Simulation summary

compound & symmetry & theory & remark & result & lab value \\
\hline
tetragonal Fe2 Ge3 & P$\bar{4}$c2 & PBE+D3 & - & net spin moment 0.00 μ_B/atom & - \\
orthorhombic disodium metasilicate (Na$_2$SiO$_3$) & Cmc2$_1$ & optB88-vdW & - & atomic volume 12.9 Å³/atom & volume = 12.58 Å³/atom (diffraction) \\
auricupride (Cu$_3$Au) & - & vdW-DF-cx & - & bulk elastic modulus 163 GPa & bulk modulus = 152 GPa \\
fluorite-type strontium difluoride & - & vdW-DF2 & - & speed of sound for longitudinal waves 5.17 km s⁻¹; shear wave velocity 2.78 km s⁻¹; T$_D$ 358 K & longitudinal speed of sound = 5.248 km/s (fluorite, 295 K, Hill average of single-crystal constants, ultrasonic pulse), transverse speed of sound = 2.845 km/s (300 K, Hill average of single-crystal elastic constants), Debye temperature = 380 K (from elastic constants, ultrasonic elastic constants at low temperature) \\
zincblende magnesium monosulfide & - & MS2 & - & E$_f$ -1.58 eV atom⁻¹ & MgS (Fm-3m): formation enthalpy = -345.8 kJ/mol (298 K) \\
tetragonal CeC2 & I4/mmm & rVV10 & - & E$_f$ -0.24 eV atom⁻¹ & formation enthalpy = -97.1 kJ/mol, or -0.335 eV/atom (tetragonal, 298 K) \\
berndtite (stannic sulfide) & P$\bar{3}$m1 & optB88-vdW & - & lattice parameter a 3.710 angstrom; c 5.908 angstrom & a = 3.647, c = 5.899 Å (2H) \\
tetragonal yttrium nickel borocarbide (YNi$_2$B$_2$C) & I4/mmm & HSE06+D3 & - & effective isotropic shear modulus μ 81.1 GPa; E$_{iso}$ 215 GPa; effective isotropic Poisson ratio 0.328; C11 318 GPa; C12 150 GPa; C13 168 GPa & C11 = 284 GPa (single crystal, 300 K, ultrasonic time of flight), C12 = 143.9 GPa (77 K, ultrasonic phase method), C13 = 125 GPa (single crystal, 300 K, resonant ultrasound spectroscopy) \\
L21 Ni$_2$NbSn & - & PBE+D3 & - & atomic volume 14.4 Å³/atom & volume = 14.74 Å³/atom (diffraction) \\
orthorhombic tantalum nickel sulfide (Ta$_2$NiS$_5$) & Cmcm & HSEsol & - & computed direct band gap 0.43 eV & band gap = 0.27 eV (orthorhombic layered Cmcm, single crystal, infrared spectroscopy) \\
zinc-blende AlP & F-43m & PET-MAD (a learned potential that was trained on r2SCAN), at its own relaxed structure and not DFT's & - & atomic volume 20.5 Å³/atom & - \\
Co2MnGe & Fm-3m & r2SCAN & - & E$_f$ -0.27 eV atom⁻¹ & formation enthalpy = -126.4 kJ/mol (powder, 298 K, high-temperature direct synthesis calorimetry) \\
β-selenium(IV) chloride & - & HSE06+D3 & - & lattice parameter a 16.389 angstrom; b-axis lattice constant 9.901 angstrom; c 14.745 angstrom; β 116.89 ° & - \\
Pd2Ga & Pnma & vdW-DF2 & - & atomic volume 16.9 Å³/atom & volume = 14.43 Å³/atom (295 K, diffraction) \\
trigonal platinum(IV) selenide (PtSe$_2$) & P$\bar{3}$m1 & r2SCAN0 & it relaxed far from the starting structure; the highest polar mode's & zone-center transverse-optic mode frequency ω$_{TO}$ 248 cm⁻¹ & - \\
fayalite (iron(II) orthosilicate) & - & r2SCAN+D4 & - & computed energy band gap 0.39 eV & - \\
FeB-type titanium monosilicide & - & HSEsol & - & E$_f$ -0.87 eV atom⁻¹ & formation enthalpy = -145 kJ/mol (direct reaction calorimetry) \\
Sr2SnS3F2 & Pnma & HSE06+D3 & - & computed energy band gap 3.28 eV & Sr2SnS3F2 (orthorhombic): band gap = 3.06 eV \\
orthorhombic potassium triniobate (KNb$_3$O$_8$) & Cmcm & r2SCAN+D4 & - & E$_f$ -2.88 eV atom⁻¹ & - \\
orthorhombic copper(I) tetrathiophosphate (Cu$_3$PS$_4$) & Pmn2$_1$ & r2SCAN & - & E$_f$ -0.37 eV atom⁻¹ & - \\
pyrite cobalt disulphide & - & HSEsol, Reuss's bound, as under hydrostatic pressure & - & bulk elastic modulus 94 GPa & bulk modulus = 118.3 GPa (cattierite, single crystal, isothermal, linear P-V fit to 3.6 GPa, static compression) \\
full-Heusler Pd$_2$TiSn & - & B3LYP & - & atomic volume 17.2 Å³/atom & - \\
Heusler Co$_2$FeGe & - & r2SCAN+D3 & - & net spin moment 1.50 μ_B/atom & saturation moment per atom = 1.39 μB (at 4.2 or 5 K) \\
zircon-type cerium(III) vanadate & - & PBE+D3 & - & net spin moment 0.17 μ_B/atom & - \\